Benchmark for Cs3AuO2 (P21/c)

Volume
- lab: 28.83 Å³/atom (diffraction)
- calculated, r2SCAN+rVV10: 28.09 Å³/atom